| compound | space group | system | functional | remark | volume [Å³ per atom] | experiment |
|---|---|---|---|---|---|---|
| In4Sn4Bi3Sb | P-43m | - | PET-OMat-S (machine-learned potential) | - | 34.6 | - |
| InSbSSe2 | P3m1 | +1% uniaxial strain along [11-20] | PET-OMAD-S+D3(BJ) (machine-learned potential) | - | 23.6 | - |
| Ca5CrNi2O8 | P4/mmm | - | DFT-PBEsol | - | 11.9 | - |
| BePbN2 | I-42d | - | MACE-MPA-0 (machine-learned potential) | - | 12.0 | - |
| Sr6LiMgIn4 | C2/m | -1.5% uniaxial strain parallel to [100] | DFT-r2SCAN | - | 34.1 | - |
| ordered As4Se0.5S2.5 | C2/m | - | rev-vdW-DF2 | doubtful: it relaxed to a cell whose proportions differ from the given one's by over 8% | 21.2 | - |
| Ba2BiNbO6 | P-1 | - | SevenNet-0 (machine-learned potential) | - | 16.3 | - |
| K2SrZn2Se3S | P1 | P1 order with 41% unlike pairs | DFT-HSE06 | - | 28.3 | - |
| DyPo | R-3m | - | DFT-PBEsol | - | 32.0 | DyPo (Fm-3m): volume = 29.99 Å³/atom (diffraction) |
| Co4NiCu | P3m1 | - | DFT-r2SCAN | - | 10.8 | - |
| CuPN2 | I-42d | - | PET-OMat-S (machine-learned potential) | - | 9.8 | - |
| PF3 | P6_3 | - | rev-vdW-DF2 | - | 18.2 | - |
| ordered Ca2PCl0.5I0.5 | R-3m | - | DFT-PBEsol | - | 26.6 | - |
| Cu8Pb | I4/mmm | - | DFT-PBEsol | - | 12.9 | - |
| SrPtSi3 | I4mm | - | LAK | - | 18.6 | - |
| ordered Sn0.45Ge0.15Si0.4 | C2 | -1% uniaxial strain parallel to [001] | BEEF-vdW | - | 27.9 | - |
| 21H-SiC | - | - | DFT-r2SCAN | - | 10.3 | SiC (R3m): volume = 10.33 Å³/atom (diffraction) |
| ordered BaGeAs0.5P1.5 | C2 | +0.8% uniaxial strain parallel to [001] | DFT-HSE06 | - | 26.5 | - |
| RbKAgAs | P2_1/m | - | DFT-HSE06 | - | 32.1 | - |
| VMn3Se6 | R-3 | - | DFT-r2SCAN | - | 20.9 | - |
| ZrPt6Ag | P4/mmm | +2.4% equibiaxial strain in (001) | PET-OMat-S (machine-learned potential) | - | 16.5 | - |
| Mn2Fe3Pt3 | R3m | P = 9 GPa | DFT-r2SCAN | - | 13.5 | - |
| Mo3S3SeTe2 | Cm | - | rev-vdW-DF2 | - | 20.9 | - |
| Y12AlSn3 | P4/mmm | - | DFT-r2SCAN | - | 28.0 | - |